Computed values

Formula  Space group  System  experiment  Theory  Result
trigonal Ni₂TiP₂  P3̄m1  -  -  HSE06 hybrid DFT  minimum optical phonon frequency ω_min at the Γ point (imaginary modes negative) 134.2 1/cm
rhombohedral B₂AsSb  R3m  -  -  r2SCAN meta-GGA  minimum optical phonon frequency ω_min at the Γ point (imaginary modes negative) 116.9 1/cm; orientation-averaged phonon thermal conductivity at 300 K 299.4 W/mK; κ_ph(300 K) perpendicular to the c axis 351.3 W/mK; c-axis component of the lattice thermal conductivity tensor at 300 K 195.7 W/mK; lattice thermal conductivity (κ_xx + κ_yy + κ_zz)/3 at 300 K with one isotope per element 394.3 W/mK
ScCu2Ga  P4/mmm  -  -  HSE12  minimum optical phonon frequency ω_min at the Γ point (imaginary modes negative) 108.9 1/cm
anatase (TiO₂)  -  -0.8% biaxial strain in the (001) plane  TiO2 (I41/amd): thermal conductivity = 13.9 W/(m K) (film, 345 nm, in the basal plane, 295 K, beam-offset time-domain thermoreflectance), thermal conductivity = 4.3 W/(m K) (film, 345 nm, along c, 295 K, time-domain thermoreflectance); TiO2 (anatase, I41/amd): thermal conductivity = 5.7 W/(m K) (300 nm polycrystalline sputtered film, through-thickness, electrical conductivity below 3 S/m, pulsed light heating thermoreflectance)  GGA-PBEsol  minimum optical phonon frequency ω_min at the Γ point (imaginary modes negative) 152.7 1/cm; orientation-averaged phonon thermal conductivity at 300 K 9.504 W/mK; κ_ph(300 K) perpendicular to the c axis 11.40 W/mK; c-axis component of the lattice thermal conductivity tensor at 300 K 5.707 W/mK; lattice thermal conductivity (κ_xx + κ_yy + κ_zz)/3 at 300 K with one isotope per element 9.535 W/mK
tetragonal Mg₂SSe  P4̄m2  -  -  GGA-PBEsol  minimum optical phonon frequency ω_min at the Γ point (imaginary modes negative) 74.85 1/cm
TaPO5  P4/nmm  -  -  GGA-PBEsol  minimum optical phonon frequency ω_min at the Γ point (imaginary modes negative) 36.79 1/cm; orientation-averaged phonon thermal conductivity at 300 K 13.17 W/mK; κ_ph(300 K) perpendicular to the c axis 14.50 W/mK; c-axis component of the lattice thermal conductivity tensor at 300 K 10.50 W/mK; lattice thermal conductivity (κ_xx + κ_yy + κ_zz)/3 at 300 K with one isotope per element 13.18 W/mK
tetragonal Mn₂Zr  I4/mmm  -  -  GGA-PBEsol  minimum optical phonon frequency ω_min at the Γ point (imaginary modes negative) 144.5 1/cm
rhombohedral Mn₅Si  R32  -  -  GGA-PBEsol  minimum optical phonon frequency ω_min at the Γ point (imaginary modes negative) 105.0 1/cm
tetragonal Zn₂Ru₄TiGe  P4/mmm  -  -  PET-OMat-S (machine-learned potential)  minimum optical phonon frequency ω_min at the Γ point (imaginary modes negative) 75.92 1/cm
antiperovskite Sc3InN  Pm-3m  -2% uniaxial strain along [111]  -  DFT-LDA  minimum optical phonon frequency ω_min at the Γ point (imaginary modes negative) 154.5 1/cm
Rh2FeSb  I4/mmm  -  -  SevenNet-l3i5 (machine-learned potential)  minimum optical phonon frequency ω_min at the Γ point (imaginary modes negative) 52.21 1/cm
In4GaN5  Immm  -  -  PET-MAD-S 1.6 (machine-learned potential)  minimum optical phonon frequency ω_min at the Γ point (imaginary modes negative) -182.5 1/cm